DFT results

LC-ωPBE-D3(BJ)/SMD//B3LYP-D4 gives Ti-O bond scission by aqueous HF2⁻ in Ti(OH)3-OSi(OH)3 (a model cluster for Ti silicate) (microsolvated by 3 additional H2O, etchant at 1 M, associative route (new group binds the metal first), not the lowest identified) (remark: this method missed its lab check; the metal has fewer neighbors than in many solids, so may react far more easily than its film; the metal may hold too few waters; ωB97M-V's barriers on metals are below measured ones; forms with a further bridge, which can be much lower, were left out) a ΔG‡(25 °C, largest rise from reactants or any earlier minimum) of 55.1 kJ/mol.
ωB97M-V//r2SCAN+rVV10 gives the etch step HBr(g) → Br (on 1 Ti) + H (on 1 O) (HBr splitting its H-Br bond, starting over Ti and O) on bare r-TiO2(110) (r = rutile) (1.15 nm² surface cell) (remark: not checked against measurements; sensitive to the slab's thickness) a ΔE_rxn (separated reactants → product) of -1.60 eV.
r2SCAN-D4/SMD//B3LYP-D4 with no outer waters gives the reaction [AlF5(H2O)]²⁻ + F⁻ ⇌ [AlF6]³⁻ + H2O in aqueous solution (remark: the same calculation in ωB97M-V/SMD missed its lab check; the method's mean absolute error on like measurements is 8.8 log units) a log10 K_assoc at T = 25 °C of 5.9.
HSE06 on r2SCAN geometries gives an O atom (neighbours Ga at 1.85 Å (which has 4 O), Zn at 1.96 Å (3 O), Zn at 2.09 Å (5 O), Zn at 2.13 Å (4 O); 3.35 Å from the defect) at an O vacancy (charge +1; the missing O was bonded to 4 Zn; nearest metals Zn at 1.8 Å, Zn at 1.9 Å, Zn at 2.0 Å, Zn at 2.4 Å and Zn at 3.1 Å) in amorphous Ga-Zn oxide (Ga:Zn = 1:5) (remark: not checked against measurements; a learned potential made the glass; this form is never the stable one in HSE06) a Fermi contact coupling A_iso of ¹⁷O of -44.3 MHz, a ¹⁷O HFC tensor principal value of least magnitude of -35.0 MHz, a ¹⁷O HFC tensor principal value of intermediate magnitude of -35.5 MHz and a ¹⁷O HFC tensor principal value of greatest magnitude of -62.4 MHz.
RPBE ΔSCF on r2SCAN+rVV10 geometries gives an F atom (in F3Si; bonded to Si, and to W of the surface; one of 2 alike) of reacted SiF4 (split into F3Si (on W) and F (on W)) on bare W(110) slab (adsorption density 0.88 nm⁻²) (remark: not checked against measurements; other products may be lower) a ΔBE(F 1s) vs. F bonded to Si in SiF4(g) (adsorbate-free surface work function Φ added) of -3.95 eV.
PBE0-D3(BJ)//ωB97X-D3(BJ) predicts that the gas-phase dissociative electron attachment e⁻ + MoO2Cl2(NMe3) → MoO2Cl2⁻ + NMe3 (remark: not checked against measurements) has a 0 K thermochemical threshold energy of -1.74 eV.
r2SCAN on r2SCAN+rVV10 geometries gives intact adsorbed iPrOH on bare CoSi2(111), ending in a Si-Co-Si trilayer (coverage 0.91 per nm²) a work function after adsorption of 3.99 eV.
r2SCAN+rVV10 predicts that MgO in the rock-salt structure with Be occupying 1 of the 16 Mg sites in the cell ((001) film, +2% epitaxial strain, Cm phase) (remark: not checked against measurements) has an O character of the VBM of 0.98, a relative contribution of O orbitals to the CB edge of 0.50, a relative contribution of Mg orbitals to the CB edge of 0.44 and a relative contribution of Be orbitals to the CB edge of 0.06.
r2SCAN+rVV10 gives SiH2I2 adsorbed on fluorinated β-Ga2O3(010), with 2.9 terminal F and 8.7 bridging F per nm² (coverage 0.73 per nm², intact) (remark: the surface is metastable, as it has a lower form; at best metastable, as a reacted form is lower in r2SCAN+rVV10) a substrate deformation energy E_def,sub of 0.41 eV, a deformation energy of the adsorbate of 0.10 eV, an interaction energy between the deformed adsorbate and the deformed surface of -1.63 eV, a nonlocal dispersion contribution to the adsorption energy of -0.46 eV, a change in zero-point vibrational energy on adsorption of 0.03 eV and a maximum harmonic frequency of the adsorbate of 2304 cm-1.
CCSD(T)//ωB97X-D3(BJ) predicts that the gas-phase dissociation AlMe2(SiH3) → AlMe2 + SiH3 (remark: not checked against measurements) has a ΔE_diss(0 K) of 3.04 eV.
optB88-vdW//r2SCAN+rVV10 predicts that the reaction Ru(chd)(CO)3 → Ru(chd)(CO)2* + CO (Ru(chd)(CO)3 = tricarbonyl(1,3-cyclohexadiene)ruthenium) at a full inhibitor layer of (dimethylamino)trimethylsilane (bound by SiMe3(NMe2) + H* → SiC3H9* + C2H7N; 2.8 per nm²), less one molecule per cell, on OH-terminated amorphous SiO2 (4.1 OH nm⁻²) (1.45 nm² supercell) (remark: not checked against measurements; a product has no bond to the surface, and might desorb; one patch of a glass that a learned potential made; the slab has a lower form) has a final-state energy with products adsorbed, relative to reactants at infinite separation of 0.59 eV and an energy of the separated products relative to the separated reactants of 0.86 eV.
DFT-LDA predicts that perovskite-type SrTiO3 in which lanthanum replaces 1 of the strontium atoms and aluminum replaces 1 of the titanium atoms in 4 formula units (single-domain (001) film at 0 K, biaxial strain of -3%, lowest-energy atomic arrangement found, space group P2, pseudocubic basis with a ≤ b, constant-strain values) (remark: the same calculation in r2SCAN+rVV10 missed its lab check; for one orientation of the dopants; omits the quantum motion that keeps real SrTiO3 non-polar) has an out-of-plane dielectric constant between fields of ±1 MV/cm of 82.1, a change in out-of-plane polarization from 0 to 1 MV/cm, for the stiffer sign of the field of 7.09 μC/cm² and an electrostatic energy density stored at 1 MV/cm in the dielectrically stiffer direction along the film normal of 3.38 J/cm³.
HSE06+D3(BJ) predicts that V_O near the a-HfO2/1L-WSe2 interface (2.0 Å into the amorphous HfO2 from interface 1, total charge +2, reaction: H in the O vacancy + H on a nearby anion → the vacancy + H2) (remark: one path at one site in one model; an end point may not be fully relaxed; not checked against measurements) has a reverse energy barrier of 0.26 eV.
scalar-relativistic Hartree-Fock predicts that an isolated system of one neutral yttrium atom and one neutral cesium atom (state: lowest found, energy reference: free atoms) (remark: not checked against measurements) has a pair interaction energy at an interatomic distance of 2.4 Å of 3.707 eV, a pair interaction energy at an interatomic distance of 2.6 Å of 2.140 eV, a pair interaction energy at an interatomic distance of 2.8 Å of 1.247 eV, a pair interaction energy at an interatomic distance of 3 Å of 0.705 eV and a pair interaction energy at an interatomic distance of 3.25 Å of 0.301 eV.
r2SCAN+rVV10 gives an inhibitor layer of butylphosphonic acid (bound by BuPO3H2 + OH* → PC4H10O3* + H2O) on amorphous MoO3 with 4.1 OH/nm² (model of the native oxide on Mo) (1.46 nm² supercell) (remark: this method missed its lab check on layers' densities and losses; one patch of a glass that a learned potential made; sensitive to the site; some protons have moved) an areal density at saturation (limit: no sites left, or further molecules bound more than 0.5 eV less strongly than the first) of 3.4 molecules per nm².
HSE06 on r2SCAN geometries predicts that an O atom (bonded to 1 Ga and 3 Zn; 3.23 Å from the defect) at an O vacancy (charge +2; the missing O was bonded to 2 In and 2 Zn; nearest metals In at 2.2 Å, In at 2.4 Å, Zn at 2.7 Å, Zn at 2.9 Å and Zn at 3.1 Å) in a-InGaZnO4 (cooling rate 270 K/ps) (remark: such values missed their lab check; a learned potential made the glass) has a ¹⁷O quadrupolar coupling constant C_Q of 2.79 MHz.
harmonic transition-state theory on r2SCAN+rVV10//rev-vdW-DF2 predicts that the splitting of surface-bound Mo(NH)(PF3)3 into surface-bound MoN(PF3)3 and one hydrogen adatom on the (001) face of beta-Mo2N terminated by molybdenum and nitrogen (remark: the same calculation in rev-vdW-DF2 missed its lab check on barriers) has a log10 k_fwd (s⁻¹) at 200 °C of 1.9, a log10 k_fwd (s⁻¹) at 300 °C of 4.0 and a log10 k_fwd (s⁻¹) at 400 °C of 5.5.
transition-state theory on rev-vdW-DF2//r2SCAN+rVV10 predicts that the reaction GaMe3 → C3H8Ga* + H* (by C-H scission; GaMe3 = trimethylgallium) at a full inhibitor layer of aniline (bound by aniline → C6H6N* + ½ H2; 2.6 per nm²) on bare Mo(110) (1.54 nm² cell, gas at 10 Pa) (remark: not checked against measurements; the inhibitors move aside, over an unknown barrier; with estimated vibrations) has a base-10 logarithm of the per-site net rate in s⁻¹ at 150 °C, assuming no competing reactions of -17.1, a base-10 logarithm of the per-site net rate in s⁻¹ at 250 °C, assuming no competing reactions of -14.1 and a base-10 logarithm of the per-site net rate in s⁻¹ at 350 °C, assuming no competing reactions of -12.0.
r2SCAN+rVV10 gives the reaction HBr(g) → Br(surface) + 1/2 H2(g) on initially bare Al(110), after adsorbing 2.2 Br per nm² (0.90 nm² cell) (remark: this method missed its lab check) an integral reaction energy at this coverage, averaged from zero coverage of -1.67 eV.
Experimentally, TaRhTe4 (Pmn21) has a = 3.757, b = 12.548, c = 13.166 Å (powder XRD, on the paper's own axes). r2SCAN meta-GGA gives orthorhombic TaRhTe4 (Pmn2_1) (a is the shortest and c the longest lattice vector) (remark: without dispersion, so weakly bound layers or chains may lie too far apart) an a-axis lattice constant of 3.800 angstrom, a unit-cell parameter b of 12.742 angstrom and a unit cell dimension c of 13.859 angstrom.
PBE0-D3(BJ) predicts that the gas-phase reaction ZrF4 + H2O → ZrF3(OH) + HF (remark: not checked against measurements; the saddle lies below the separated products; the barrier from the reactants' complex may be much higher) has a single-step enthalpy barrier at 298 K from separated reactants of 5.5 kJ/mol and an entropy of activation at 298 K and 1 bar (elementary step, from separated reactants) of -130 J/(mol K).
PW6B95-D3(BJ)//ωB97X-D3(BJ) gives the reactant complex of the gas-phase protolysis Rh(acac)3 + CH3OH → Rh(CH3O)(acac)2 + Hacac (singlet; Hacac: acetylacetone (enol), acac: acetylacetonate) (remark: not checked against measurements) an enthalpy relative to the separated reactants at 298 K of -34.7 kJ/mol.
HSE06 hybrid DFT predicts that Zn_Ge in tetragonal germanium dioxide (most favourable atomic arrangement for each defect charge) (remark: the supercell may bias an open shell's anisotropy; not checked against measurements) has a defect level E(0/-1) − Ev, hydrostatic strain with ΔV/V₀ = -1.5% of 0.381 eV, a defect level E(0/-1) − Ev, hydrostatic strain with ΔV/V₀ = +1.5% of 0.513 eV, an ε(0/-1) − E_VBM at -2% biaxial (001) strain of 0.398 eV, an ε(0/-1) − E_VBM at +2% biaxial (001) strain of 0.499 eV, a (0/-1) charge transition level above the VBM at -1% strain under uniaxial stress along [100] of 0.449 eV and a (0/-1) charge transition level above the VBM at +1% strain under uniaxial stress along [100] of 0.462 eV.
harmonic transition-state theory on optB88-vdW//rev-vdW-DF2 gives AlClF(ads) → AlF(ads) + Cl(ads) on IrAl(110) with mixed Al/Ir termination (remark: the same calculation in rev-vdW-DF2 missed its lab check on barriers) a log10 k_fwd (s⁻¹) at 200 °C of 7.8, a log10 k_fwd (s⁻¹) at 300 °C of 8.6, a log10 k_fwd (s⁻¹) at 400 °C of 9.3 and a log10 of the reverse rate constant in s⁻¹ at 300 °C, per site at unit coverages of 11.3.
r2SCAN + Landauer transport predicts that S at the Σ11 (113)[1-10] symmetric tilt grain boundary in fcc Rh (at interstitial sites, 8.35 atoms nm⁻² of solute) (remark: this method missed its lab check on pure metals' clean boundaries; the solute changed the boundary's structure; may not be converged) has a RA_doped − RA_clean of 0.319 fΩ m², an AR of 0.513 fΩ m², a mean electron reflectance of 54.7 % and a ballistic Landauer conductance per unit area of 1.067 ×10¹⁵ S/m².
transition-state theory on r2SCAN+rVV10 (no better than guessing on published processes) gives the initial uptake of methylsilane with no inhibitor on bare Si(100) in the p(2×2) buckled-dimer reconstruction relative to OH-terminated amorphous Al2O3 (7.2 groups/nm²) (partial pressure of the precursor: 10 Pa) (remark: this method missed its lab check on sticking probabilities; first steps on ideal surfaces, not a film's selectivity; one patch of a glass that a learned potential made; the slab has a lower form; this approach missed its lab check on selectivity; uptake on Al2O3 may be too high; uptake on bare Si may be too low) a common logarithm of the uptake rate on bare Si normalized to that on Al2O3 at 400 °C of 4.9 and a common logarithm of the uptake rate on bare Si normalized to that on Al2O3 at 500 °C of 4.4.
transition-state theory on optB88-vdW//r2SCAN+rVV10 gives Mo(C6H6)2 adsorbed on a full inhibitor layer of (dimethylamino)trimethylsilane (bound by SiMe3(NMe2) + H* → SiC3H9* + C2H7N; 2.7 per nm²), less one molecule per cell, on amorphous Al2O3 with 7.2 OH per nm² (1.11 nm² cell) (remark: not checked against measurements; a structure isn't fully relaxed; one patch of a glass that a learned potential made; the slab has a lower form; with estimated vibrations) a molecular desorption activation energy from the local Arrhenius slope at 250 °C of 1.07 eV, a decadic logarithm of the molecular desorption rate constant in s⁻¹ at 150 °C of 3.7, a decadic logarithm of the molecular desorption rate constant in s⁻¹ at 250 °C of 6.1 and a decadic logarithm of the molecular desorption rate constant in s⁻¹ at 350 °C of 7.8.
r2SCAN meta-GGA gives Hf3As2 (Pnma) (r2SCAN structure, axes b < c < a) a ballistic-limit conductance per cross-sectional area, current crossing the (001) plane of 0.248 ×10¹⁵ S/m², a ballistic-limit conductance per cross-sectional area, current crossing the (100) plane of 0.220 ×10¹⁵ S/m², a ballistic-limit conductance per cross-sectional area, current crossing the (010) plane of 0.205 ×10¹⁵ S/m², a ballistic-limit conductance per cross-sectional area, current crossing the (110) plane of 0.207 ×10¹⁵ S/m², a ballistic-limit conductance per cross-sectional area, current crossing the (101) plane of 0.236 ×10¹⁵ S/m² and a ballistic-limit conductance per cross-sectional area, current crossing the (011) plane of 0.214 ×10¹⁵ S/m².
DFT-LDA predicts that Zn/Hf co-substituted wurtzite AlN with cation-site fractions of 8.33% Zn and 8.33% Hf (σ = 0, Al40Zn4Hf4N48 SQS (one configuration), homogeneous P reversal, wurtzite → h-BN-like → inverted wurtzite) (remark: not checked against measurements) has a polarisation switching barrier of 153.4 meV per formula unit, a relative energy of the reversed state (initial state = 0, dopants not redistributed) of 1.2 meV per formula unit and a ½ΔP on switching, c-axis component of 126.3 μC/cm².
r2SCAN+rVV10 predicts that pyrrole adsorbed on bare Cu2O(111) (coverage 0.81 × 10¹⁴ cm⁻², molecular state) (remark: the surface is metastable, as it has a lower form) has a q_ads (Bader, net) of 0.12 e and a vacuum-level change caused by the adsorbate of -0.76 eV.
r2SCAN molecular dynamics predicts that the silicon recoil atom in cubic Si (silicon) (Fd-3m) (PKA coordinated by 4 Si, 144-atom supercell, 0 K, recoil direction [0.33 0.32 1], 30° from the direction to a bonded neighbor, impact parameter 1.2 Å with the Si atom 2.0 Å ahead, single trajectory, PKA energy 24.8 eV) has a PKA displacement at t = 3.47 fs of 0.45 angstrom, a PKA displacement at t = 5.28 fs of 0.67 angstrom, a PKA displacement at t = 7.2 fs of 0.89 angstrom, a PKA displacement at t = 11.67 fs of 1.32 angstrom, a PKA displacement at t = 16.75 fs of 1.72 angstrom and a PKA displacement at t = 24.58 fs of 2.35 angstrom.
DFT-LDA gives polar orthorhombic (Pca21) Hf0.5Zr0.5O2 with Ge on 6.25% of the cation sites ((111) layer under equibiaxial strain of +1%, one Hf15Zr15Ge2O64 special quasi-random cell, domain-wall-free switching through Pbcm with oxygen displaced across the cation layers) (remark: the same calculation in r2SCAN+rVV10 missed its lab check; real films switch at far lower fields) an ideal coercive field from the steepest point of the switching energy profile, forward of 17.3 MV/cm and a backward intrinsic coercive field (maximum-slope estimate from the switching path) of 20.0 MV/cm.